Calculated properties

Crystal, Space group, Case, Functional, Remark, Result, expt.
cesium lithium niobium oxide (CsLiNb2O6), R32, -, PBE0@PBE, -, theoretical E_g 4.06 eV, -
alpha-aluminium hydride, -, at 4.5 GPa, r²SCAN, without LO-TO splitting, top zone-centre optical mode 2105 cm-1, -
Heusler FeCo2Ge, Fm-3m, at 10 GPa, LDA, doubtful, density of states N(E) averaged over approximately E_F ± 0.2 eV 1.018 states/eV per atom; spin polarization around the Fermi energy -59.72 %, -
21R-silicon carbide, -, +1% biaxial strain in the (11-20) plane, PET-OMAD-S+D3(BJ) (machine-learned potential), -, average volume per atom 10.3 A^3/atom, unstrained SiC (P3m1): volume = 10.34 Å³/atom (diffraction)
Ru8CuAl7, I4/mmm, -, PET-OMat-S (machine-learned potential), -, G_VRH 96.81 GPa; aggregate Young's modulus Y (VRH) 249.5 GPa; second-order elastic constant C11 346.7 GPa; second-order elastic constant C12 88.88 GPa; second-order elastic constant C13 154.6 GPa; second-order elastic constant C33 282.2 GPa, -
inverse perovskite Ba3PbO, Pm-3m, -2.4% biaxial strain in the (001) plane, r2SCAN+D3(BJ), -, E(ε) − E(0) 11.36 meV per atom; average in-plane stress (σ_xx + σ_yy)/2 (tensile > 0) -2.325 GPa, -
Y2NBr3, Ibam, -, SevenNet-l3i5 (machine-learned potential), -, formation energy from the elements -1.87 eV per atom, -
hafnium zirconium vanadium telluride (HfZrVTe6), P3m1, "+4.5% uniaxial strain along [1-100], other dimensions held", PBE, -, theoretical E_g 0.00 eV, -
InGaPAs, P3m1, -, MACE-MPA-0 (machine-learned potential), -, average volume per atom 25.3 A^3/atom, -
LiScSTe, Pmm2, -, r2SCAN0, "doubtful: the step to a band edge, which was taken from another method's bands, may not hold here", theoretical E_g 1.52 eV, -
iron cadmium silicide (Fe3Cd9Si), P6_3/mmc, -, PBE, -, formation energy from the elements 0.04 eV per atom, -
niobium tungsten molybdenum sulfide (NbW2MoS8), P-6m2, -, MS2, doubtful: it includes the strain energy of another functional's geometry, formation energy from the elements -0.89 eV per atom, -
GaAlAsSb, P3m1, -0.5% uniaxial strain along [1-100], SevenNet-0+D3(BJ) (machine-learned potential), -, average volume per atom 25.6 A^3/atom, -
rubidium potassium hydride (RbKH2), P4/mmm, -, PBE, -, hole effective mass m_h* harmonically averaged over directions 0.984 mₑ; G_VRH 9.52 GPa; aggregate Young's modulus Y (VRH) 22.86 GPa; second-order elastic constant C11 25.14 GPa; second-order elastic constant C12 7.30 GPa, -
Mo10Ge3Si3, Fmm2, -3.6% uniaxial strain along [100], PBE, -, average volume per atom 14.6 A^3/atom, -
pyrite-type osmium diselenide, -, -, PBEsol, -, formation energy from the elements -0.25 eV per atom, formation enthalpy = -120.1 kJ/mol (298.15 K)
Ni-Au-Sn compound Ni5AuSn2, Amm2, -, PBE, -, theoretical E_g 0.00 eV, -
ilmenite-type manganese metastannate, -, -2.25% biaxial strain in the (0001) plane, r²SCAN, -, net spin moment 0.00 Bohr magnetons per atom, -
Al-Sn compound AlSn, P3m1, -, rSCAN, -, density of states N(E) averaged over approximately E_F ± 0.2 eV 0.475 states/eV per atom, -
HfSi3O8, C2/m, -, WC, -, theoretical E_g 3.22 eV, -
Hf3SSe5, P3m1, at 4 GPa, r2SCAN+rVV10, -, lowest zone-centre optic mode frequency (negative when imaginary) 27.89 cm-1, -
europium tin nitride (EuSnN2), P3m1, -, MACE-MPA-0 (machine-learned potential), -, formation energy from the elements -0.28 eV per atom, -
Ir-Cu-Al compound IrCuAl2, P6_3mc, +1.2% uniaxial strain along [1-100], PBEsol, -, mean ε_trans -0.338 %, -
Ag2CdHgAs2S6, P1, -, PET-OMat-S (machine-learned potential), -, average volume per atom 23.6 A^3/atom, -